Simulation summary

At the r2SCAN level, MgCdSi$_2$P$_4$ in I$\bar{4}$ shows a hole effective mass (harmonic mean over directions) of 0.357 m_e.
At the PBE0@PBE level, InGaAl2O6 in Cm (1 + 1 superlattice) shows a calculated bandgap energy of 5.23 eV.
According to PBE+D3(BJ), SnPtSSeTe$_2$ in P3m1 (1 + 1 superlattice) has an E$_f$ of -0.31 eV per atom.
According to LAK, Li2Al2P2IBr in P3m1 (1 + 1 superlattice) has a density of states within about 0.4 eV of the Fermi energy of 0.194 states/eV per atom.
According to mBJ, YInAlN3 in P3m1 has an effective mass of electrons of 0.56 m_e.
According to MACE-MPA-0 (machine-learned potential), BiFeO3 in R3c (remark: not the ground state) has an average volume per atom of 13.1 A^3/atom. Measurements on BiFeO3 (R3c) find a volume of 12.47 Å³/atom (295 K, diffraction).
According to PBE, 1T-nickel ditelluride has a calculated bandgap energy of 0.00 eV. As measured, it has a band gap of 0 eV (a metal, no gap).
At the PBE+D3(BJ) level, a 2D sheet of WSeTe (two layers, turned 180°, Te over Se) (remark: doubtful) shows an electron affinity χ of 4.43 eV.
According to PBEsol, Fe$_2$Co$_2$N in P4/mmm has a density of states within about 0.4 eV of the Fermi energy of 0.984 states/eV per atom, a spin polarization near E$_F$ of -53.94 % and a maximum spin magnetic moment on a single atom of 2.213 Bohr magnetons.
At the PBE+D3(BJ) level, a 2D sheet of HfSeTe (two layers, turned 180°, Te over Te) shows a density of states within about 0.2 eV of the Fermi energy of 0.224 states/eV per atom and an interlayer binding energy of the bilayer of 0.418 J m⁻².
According to PBE, Cd$_3$ZnTeSSe$_2$ in Pm (2 + 2 superlattice) (remark: doubtful: the cells may differ in a second way, such as a distortion that only some of them made, so their differences needn't come from the stated change) has a hole effective mass (harmonic mean over directions) of 0.239 m_e.
At the PW91 level, a 2D sheet of VTe$_2$ (vanadium ditelluride) (two layers, turned 180°, Te over Te) shows a net spin moment of 0.29 μ_B/atom.
At the PBEsol level, WFe$_2$Al in Fm$\bar{3}$m shows a crystal density of 11.03 g/cm^3, a mean nearest-neighbor separation of 2.507 angstrom, a lattice constant a of 5.790 angstrom and an average distance from W to its 8 nearest neighbors of 2.507 angstrom.
According to revPBE, a 2D sheet of MoSeTe (two layers, turned 180°, Te over a hollow) (remark: doubtful) has an electron affinity χ of 4.66 eV.
According to PBEsol+D3(BJ)+SOC, a sheet of SnSSe has a calculated bandgap energy of 0.74 eV.
At the rev-vdW-DF2 level, a sheet of WSe2 (two layers, turned 180°, Se over Se) shows a lattice constant a of 3.299 angstrom, a mean nearest-neighbor separation of 2.542 angstrom, a thickness between the outermost atoms of 10.54 angstrom and a center-to-center interlayer distance of 7.171 angstrom.
At the PBEsol level, NaInSe$_2$ in I$\bar{4}$2d shows an E$_f$ of -0.77 eV per atom.
At the HSE03 level, a sheet of GeBiSbS4 (two layers, parallel, S over S) (remark: doubtful: the step to a band edge, which was taken from another method's bands, may not hold here) shows a calculated bandgap energy of 0.00 eV.
At the LDA level, Y$_2$AlN$_3$ in Immm shows a calculated bandgap energy of 0.60 eV.
According to MACE-MPA-0 (machine-learned potential), K$_2$La$_2$BiSb in Imm2 (1 + 1 superlattice) has an average volume per atom of 36.3 A^3/atom.
According to r2SCAN+D3(BJ), a 2D sheet of TaS$_2$ (tantalum disulfide) (two layers, turned 180°, S over S) has a density of states within about 0.2 eV of the Fermi energy of 0.505 states/eV per atom and an interlayer binding energy of the bilayer of 0.305 J m⁻².
According to GW (G0W0 from PBE), CuAu-ordered Ga$_2$AsP has a calculated bandgap energy of 1.31 eV. When Ga2AsP (alloy, F-43m) is measured, the band gap is 2.0 eV (300 K).
According to SCAN, a 2D sheet of Tl$_2$O (thallium(I) oxide) (two layers, parallel, Tl over O) has an ionization potential (IP) of 5.00 eV.
At the PBEsol level, Al$_6$SnAu in P4/mmm (1 + 1 superlattice) shows an E$_f$ of 0.00 eV per atom.